Calculated properties

Task: estimate the PBEsol result for Na2Ga2S2TeSe in Pm (on the lattice of In2Ga2S2TeSe).
Answer: theoretical E_g (direct) 0.711 eV

Q: What does revTPSS give for InPS₃Se in P1 (-3% uniaxial strain parallel to [001])?
A: The theoretical E_g (direct) is 2.450 eV.

Task: estimate the PBEsol0 result for ZrTi₂Pt₃Si₃ in P3m1 ((0001) in-plane biaxial strain of +2%, no out-of-plane cell relaxation).
Answer: theoretical E_g (direct) 2.832 eV

Q: What does PBE0-1/3 give for Ca₂AlVO₆ in Fm3̄m?
A: The theoretical E_g (direct) is 4.087 eV.

Task: estimate the HSE06 result for In₂Ti₂O₇ in C2/m ((001)-plane biaxial strain: -1%).
Answer: theoretical E_g (direct) 4.945 eV, E_strained − E_unstrained 1.949 meV atom⁻¹ and mean in-plane normal stress in the tension-positive convention -2.292 GPa

Task: estimate the TPSSh result for PbGe₃O₈ in P2/m (in the unit cell of SnGe₃O₈).
Answer: theoretical E_g (direct) 1.890 eV

Q: What does rVV10 give for NaNbOCl₄ in C2?
A: The theoretical E_g (direct) is 2.354 eV.

Task: estimate the r2SCAN result for AuAsO₄ in I4̄.
Answer: theoretical E_g (direct) 2.498 eV

Q: What does B3PW91 give for Sc2GaAlN4 in P2/m (-1% uniaxial strain along [100])?
A: The theoretical E_g (direct) is 2.569 eV.

Q: What does AK13 give for RaMgPH in P3m1 ((0001) in-plane biaxial strain of +1%, no out-of-plane cell relaxation)?
A: The theoretical E_g (direct) is 3.344 eV.

Task: estimate the HSE06 result for Ga₃Al₂P₂Sb₃ in R3m (in the unit cell of Ga₃Al₂P₂As₃).
Answer: theoretical E_g (direct) 1.147 eV

Task: estimate the DD-PBE0 result for strontium oxide (SrO) in P6₃/mmc.
Answer: theoretical E_g (direct) 5.471 eV
Experimentally, SrO (NaCl type, Fm-3m) has a smallest direct gap of 5.79 eV (single crystal, 2 K, direct gap at X point).

Task: estimate the HSE06 result for YHOSe in P2₁/m ((001) in-plane biaxial strain of -4.5%, no out-of-plane cell relaxation).
Answer: theoretical E_g (direct) 3.498 eV, E_strained − E_unstrained 39.92 meV atom⁻¹ and mean in-plane normal stress in the tension-positive convention -9.357 GPa

Q: What does GW (G0W0@r2SCAN) give for H in Pa-3 (at 3 GPa)?
A: The theoretical E_g (direct) is 14.90 eV.
Experiment gives H2 (solid, P63/mmc) at ambient pressure a band gap of 15.0 eV (solid molecular hydrogen).

Task: estimate the PBEsol result for Pb5Se4Te in Immm.
Answer: theoretical E_g (direct) 0.152 eV

Q: What does revPBE0 give for RbYSSe in R3m?
A: The theoretical E_g (direct) is 4.542 eV.

Q: What does HSEsol give for BiN₂F₅ in Immm?
A: The theoretical E_g (direct) is 4.584 eV.

Q: What does MN12-SX give for Tl₂HgSiSe₄ in I4̄2m ((100)-plane biaxial strain: +3%)?
A: The theoretical E_g (direct) is 1.951 eV.

Q: What does rVV10 give for aluminum monosulfide (AlS) in P6₃/mmc (in the unit cell of GaS)?
A: The theoretical E_g (direct) is 2.147 eV.

Q: What does N12-SX give for SnPtS₂TeSe in C2/m (-2.4% uniaxial strain parallel to [010])?
A: The theoretical E_g (direct) is 1.547 eV.

Q: What does HSE06 give for h-boron nitride in P6₃/mmc (shear strain of +1.5% between the [112̄0] and [11̄00] directions)?
A: The theoretical E_g (direct) is 5.994 eV.
Measurements on BN (hexagonal (layered), P63/mmc) find a smallest direct gap of 6.42 eV (film, 300 K, photocurrent excitation spectroscopy).

Task: estimate the PBEsol result for Cd₄SnSe₅ in Imm2.
Answer: theoretical E_g (direct) 1.194 eV

Q: What does r2SCAN0+SOC give for sodium selenate (Na₂SeO₄) in I4̄2m?
A: The theoretical E_g (direct) is 7.173 eV.

Task: estimate the HSE12 result for Rb2LiScF6 in Fm-3m (on the lattice of Rb2LiGaF6).
Answer: theoretical E_g (direct) 10.18 eV

Q: What does HSE06 give for CsNaZnO₂ in C2/c?
A: The theoretical E_g (direct) is 3.743 eV.

Task: estimate the HSE06 result for CaMgSe2 in P4/mmm.
Answer: theoretical E_g (direct) 2.281 eV

Q: What does MVS give for yttrium niobate (YNbO₄) in P2₁/c?
A: The theoretical E_g (direct) is 2.707 eV.
In experiments on YNbO4 (monoclinic fergusonite, C2/c), the band gap is 4.56 eV (powder, 300 K, diffuse reflectance).

Q: What does vdW-DF3-opt1 give for SrTiIrGa in F4̄3m?
A: The theoretical E_g (direct) is 0.804 eV.

Q: What does HSE06 give for In₂GaAlSb₃As in P1 ((001) in-plane biaxial strain of +2%, no out-of-plane cell relaxation)?
A: The theoretical E_g (direct) is 0.505 eV, the E_strained − E_unstrained is 8.397 meV atom⁻¹ and the mean in-plane normal stress in the tension-positive convention is 2.266 GPa.

Task: estimate the DD-r2SCANH result for CO2 in C2 (-1% biaxial strain in the (001) plane).
Answer: theoretical E_g (direct) 12.76 eV

Task: estimate the DD-RSH-CAM result for K₂TlAsCl₆ in R3 ((112̄0)-plane biaxial strain: +1.6%) (remark: doubtful: the cells may differ in a second way, such as a distortion that only some of them made, so their differences needn't come from the stated change).
Answer: theoretical E_g (direct) 4.320 eV

Q: What does PBEsol0 give for LiRhTe₂ in R3̄m?
A: The theoretical E_g (direct) is 2.148 eV.